Simulation summary

monoclinic ordered CdS₀.₇₅Te₀.₂₅ (Cm, #8), ε_[100] = -0.5%, uniaxial
functional: HSE
V/N: 28 A^3/atom

trigonal AlIn₃As₂Sb₂ (P3m1, #156)
functional: GGA-PBEsol
V/N: 30 A^3/atom

tetragonal BeO (beryllium oxide) (P4₂/mnm, #136)
functional: MS-B86bl
V/N: 7 A^3/atom
experiment: volume = 6.97 Å³/atom (diffraction)

orthorhombic InLi₂Cl₃ (Immm, #71)
functional: BEEF-vdW
V/N: 23 A^3/atom

trigonal YCdRbF₆ (P312, #149)
functional: SevenNet-0 (machine-learned potential)
V/N: 21 A^3/atom

hexagonal NbBe₂ (P6/mmm, #191)
functional: LDA
V/N: 11 A^3/atom

InGa4PAs4 (R3m), at 3 GPa
functional: HSE
V/N: 23 A^3/atom

tetragonal AuTiSi₂ (P4/mmm, #123)
functional: HISS+SOC
V/N: 15 A^3/atom

tetragonal ordered Si₀.₁₂₅Ge₀.₈₇₅ (P4̄m2, #115), ε_[110] = -1%, uniaxial
functional: PET-OMAD-S (machine-learned potential)
V/N: 22 A^3/atom

YAgSSe (R-3m)
functional: N12
V/N: 22 A^3/atom

AuSnAs (P3m1)
functional: HSE
V/N: 22 A^3/atom

monoclinic Fe₂As₂O₇ (C2/m, #12)
functional: PET-OMat-S (machine-learned potential)
remark: doubtful: it relaxed to a cell whose proportions differ from the given one's by over 8%
V/N: 13 A^3/atom

orthorhombic Nb₂ZrC₂ (Immm, #71)
functional: r²SCAN
V/N: 14 A^3/atom

orthorhombic MgRb₂I₃Cl (Immm, #71)
functional: LDA
V/N: 36 A^3/atom

trigonal Al₃Cu₂Ti₃ (P3m1, #156)
functional: GGA-PBEsol
V/N: 15 A^3/atom

CoNi2Ga3 (P4/mmm), at 4 GPa
functional: SevenNet-0 (machine-learned potential)
V/N: 12 A^3/atom